Computed values

Compound & Space group & Theory & Remark & Result & observed \\
\hline
TaVP$_2$ (tantalum vanadium phosphide) & P4/mmm, #123 & PBEsol & not the ground state & D$_{calc}$ 8.177 g cm⁻³; mean nearest-neighbour (NN) spacing 2.460 Å; a 3.479 Å; c-axis lattice parameter 4.929 Å; average P-site bond length (6 nearest neighbors) 2.462 Å & - \\
Co$_2$Sr$_3$Se$_5$Cl$_2$ & I4/mmm, #139 & rev-vdW-DF2 & - & D$_{calc}$ 4.915 g cm⁻³; mean nearest-neighbour (NN) spacing 2.616 Å; a 4.452 Å; c-axis lattice parameter 28.86 Å; average Se-site bond length (2 nearest neighbors) 2.341 Å & - \\
Ga3P2As & I-4m2 & PBE & - & D$_{calc}$ 4.404 g cm⁻³; mean nearest-neighbour (NN) spacing 2.407 Å; a 3.950 Å; c-axis lattice parameter 16.72 Å; average Ga-site bond length (4 nearest neighbors) 2.418 Å & - \\
CTi$_2$O$_6$ & C2, #5 & PBEsol & - & D$_{calc}$ 2.800 g cm⁻³; mean nearest-neighbour (NN) spacing 1.564 Å; a 8.257 Å; b-axis length 5.403 Å; c-axis lattice parameter 5.426 Å; conventional unit-cell parameter β 93.47 degrees & - \\
Y2Pd8GaAl & Cmmm & PBEsol & - & D$_{calc}$ 9.156 g cm⁻³; mean nearest-neighbour (NN) spacing 2.609 Å; a 5.431 Å; b-axis length 8.522 Å; c-axis lattice parameter 8.822 Å; Pd-site bond distance averaged over the first neighbor shell 2.662 Å & - \\
HfRuSi (hafnium ruthenium silicide) & F$\bar{4}$3m, #216 & PBEsol & - & D$_{calc}$ 9.594 g cm⁻³; mean nearest-neighbour (NN) spacing 2.586 Å; a 5.972 Å; average Ru-site bond length (8 nearest neighbors) 2.586 Å & - \\
ZrCd$_2$ intermetallic & Fd$\bar{3}$m, #227 & PBEsol & - & D$_{calc}$ 8.514 g cm⁻³; mean nearest-neighbour (NN) spacing 2.954 Å; a 7.901 Å; average Cd-site bond length (6 nearest neighbors) 2.793 Å & - \\
Hf3Co3Ge2Si & P-6 & PBEsol & - & D$_{calc}$ 11.32 g cm⁻³; mean nearest-neighbour (NN) spacing 2.488 Å; a 6.261 Å; c-axis lattice parameter 3.827 Å; average Hf-site bond length (15 nearest neighbors) 2.930 Å & - \\
GeSi$_4$C$_5$ & R3m, #160 & LDA & - & D$_{calc}$ 3.873 g cm⁻³; mean nearest-neighbour (NN) spacing 1.883 Å; a 3.097 Å; c-axis lattice parameter 37.94 Å; average Ge-site bond length (4 nearest neighbors) 1.933 Å & - \\
Sn$_2$SeTe$_3$ & P3m1, #156 & rev-vdW-DF2 & - & D$_{calc}$ 6.322 g cm⁻³; mean nearest-neighbour (NN) spacing 2.979 Å; a 4.078 Å; c-axis lattice parameter 12.76 Å; average Sn-site bond length (6 nearest neighbors) 3.075 Å & - \\
CuGaSe2 & P63/mmc & PBEsol & - & D$_{calc}$ 5.391 g cm⁻³; mean nearest-neighbour (NN) spacing 2.325 Å; a 3.787 Å; c-axis lattice parameter 14.45 Å; average Se-site bond length (4 nearest neighbors) 2.496 Å & CuGaSe2 (chalcopyrite, I-42d): density = 5.57 g/cm³ (298 K) \\
YSc$_2$InN$_4$ (yttrium scandium indium nitride) & Cmme, #67 & PBEsol & - & D$_{calc}$ 5.885 g cm⁻³; mean nearest-neighbour (NN) spacing 2.261 Å; a 6.568 Å; b-axis length 9.188 Å; c-axis lattice parameter 6.541 Å & - \\
Ti$_2$MoVSi$_4$ (titanium molybdenum vanadium silicide) & Pmmm, #47 & r2SCAN & - & D$_{calc}$ 5.254 g cm⁻³; mean nearest-neighbour (NN) spacing 2.518 Å; a 3.445 Å; b-axis length 4.391 Å; c-axis lattice parameter 7.415 Å; average Mo-site bond length (12 nearest neighbors) 2.747 Å & - \\
MoGa$_2$ intermetallic & P6$_3$/mmc, #194 & r2SCAN & - & D$_{calc}$ 7.861 g cm⁻³; mean nearest-neighbour (NN) spacing 2.515 Å; a 3.901 Å; c-axis lattice parameter 15.10 Å; average Ga-site bond length (3 nearest neighbors) 2.399 Å & - \\
W$_{12}$Pt$_2$AgAl intermetallic & P2/m, #10 & PBE & - & D$_{calc}$ 17.74 g cm⁻³; mean nearest-neighbour (NN) spacing 2.573 Å; a 7.105 Å; b-axis length 5.041 Å; c-axis lattice parameter 7.139 Å; conventional unit-cell parameter β 90.10 degrees & - \\
SbAl & I4$_1$/amd, #141 & PBE & - & D$_{calc}$ 5.297 g cm⁻³; mean nearest-neighbour (NN) spacing 2.890 Å; a 4.086 Å; c-axis lattice parameter 11.17 Å; average Sb-site bond length (12 nearest neighbors) 3.270 Å & SbAl (F-43m): density = 4.26 g/cm³ (300 K) \\
Pb3SSeTe & Imm2 & PBE & - & D$_{calc}$ 5.700 g cm⁻³; mean nearest-neighbour (NN) spacing 2.960 Å; a 4.922 Å; b-axis length 4.934 Å; c-axis lattice parameter 20.64 Å; average Pb-site bond length (4 nearest neighbors) 3.009 Å & - \\
Mg$_3$Zn$_2$CdO$_6$ (magnesium zinc cadmium oxide) & P31m, #157 & PBEsol & - & D$_{calc}$ 4.555 g cm⁻³; mean nearest-neighbour (NN) spacing 1.992 Å; a 5.756 Å; c-axis lattice parameter 5.237 Å; average O-site bond length (4 nearest neighbors) 2.016 Å & - \\
wurtzite indium arsenide & - & PBE & - & D$_{calc}$ 5.317 g cm⁻³; mean nearest-neighbour (NN) spacing 2.677 Å; a 4.367 Å; c-axis lattice parameter 7.175 Å; average As-site bond length (4 nearest neighbors) 2.680 Å & a = 4.274 Å (wurtzite); InAs (cubic, F-43m): density = 5.667 g/cm³ (300 K) \\
RuRh intermetallic & P3m1, #156 & PBEsol & - & D$_{calc}$ 12.62 g cm⁻³; mean nearest-neighbour (NN) spacing 2.623 Å; a 2.691 Å; c-axis lattice parameter 17.12 Å; average Rh-site bond length (12 nearest neighbors) 2.676 Å & - \\
2H delafossite silver aluminate & - & PBE & - & D$_{calc}$ 6.087 g cm⁻³; mean nearest-neighbour (NN) spacing 1.986 Å; a 2.917 Å; c-axis lattice parameter 12.35 Å; average Al-site bond length (6 nearest neighbors) 1.939 Å & a = 2.896, c = 12.219 Å (structure determination) \\
α-cristobalite germanium dioxide & - & PBEsol & - & D$_{calc}$ 3.899 g cm⁻³; a 4.981 Å & a = 4.99, c = 7.06 Å (α-cristobalite type); GeO2 (phase not stated): density = 4.28 g/cm³ \\
BaFe$_2$HfO$_6$ (barium iron hafnium oxide) & R32, #155 & PBEsol & - & D$_{calc}$ 7.817 g cm⁻³; mean nearest-neighbour (NN) spacing 2.003 Å; a 5.417 Å; c-axis lattice parameter 13.13 Å; average Ba-site bond length (3 nearest neighbors) 2.496 Å & - \\
Fe$_6$AgSn$_4$ intermetallic & R$\bar{3}$m, #166 & PBEsol & - & D$_{calc}$ 9.038 g cm⁻³; mean nearest-neighbour (NN) spacing 2.543 Å; a 5.321 Å; c-axis lattice parameter 20.63 Å; average Ag-site bond length (2 nearest neighbors) 2.612 Å & - \\
NbW$_2$Ge$_2$Si$_4$ & C2/m, #12 & r2SCAN & - & D$_{calc}$ 9.255 g cm⁻³; mean nearest-neighbour (NN) spacing 2.625 Å; a 12.28 Å; b-axis length 4.614 Å; c-axis lattice parameter 4.634 Å; conventional unit-cell parameter β 101.0 degrees & - \\
Ag$_2$CuIn intermetallic & Pmm2, #25 & r2SCAN & - & D$_{calc}$ 9.667 g cm⁻³; mean nearest-neighbour (NN) spacing 2.819 Å; a 4.631 Å; b-axis length 5.993 Å; c-axis lattice parameter 4.878 Å; average In-site bond length (12 nearest neighbors) 2.889 Å & - \\
Ti$_2$CSi & Pmmn, #59 & r2SCAN & - & D$_{calc}$ 4.255 g cm⁻³; mean nearest-neighbour (NN) spacing 2.190 Å; a 3.003 Å; b-axis length 4.845 Å; c-axis lattice parameter 7.287 Å; average Ti-site bond length (2 nearest neighbors) 2.088 Å & - \\
IrPtGeSi & Pmn2$_1$, #31 & PBEsol & - & D$_{calc}$ 13.43 g cm⁻³; mean nearest-neighbour (NN) spacing 2.437 Å; a 3.599 Å; b-axis length 5.501 Å; c-axis lattice parameter 6.095 Å; average Ir-site bond length (10 nearest neighbors) 2.677 Å & - \\
NbNiAl$_2$ intermetallic & I$\bar{4}$m2, #119 & PBEsol & - & D$_{calc}$ 5.926 g cm⁻³; mean nearest-neighbour (NN) spacing 2.668 Å; a 3.773 Å; c-axis lattice parameter 8.094 Å; average Ni-site bond length (12 nearest neighbors) 2.733 Å & - \\
CoP2O6 & C2/c & PBE & - & D$_{calc}$ 3.389 g cm⁻³; mean nearest-neighbour (NN) spacing 1.589 Å; a 9.891 Å; b-axis length 8.992 Å; c-axis lattice parameter 5.048 Å; conventional unit-cell parameter β 108.8 degrees & - \\
LuPO4 & P6222 & PBEsol & - & D$_{calc}$ 5.483 g cm⁻³; mean nearest-neighbour (NN) spacing 1.659 Å; a 6.763 Å; c-axis lattice parameter 6.191 Å; average Lu-site bond length (8 nearest neighbors) 2.353 Å & LuPO4 (I41/amd): density = 6.53 g/cm³ \\
TaVN2 & Amm2 & PBEsol & - & D$_{calc}$ 11.25 g cm⁻³; mean nearest-neighbour (NN) spacing 2.114 Å; a 5.520 Å; b-axis length 2.845 Å; c-axis lattice parameter 14.66 Å; average V-site bond length (6 nearest neighbors) 2.115 Å & - \\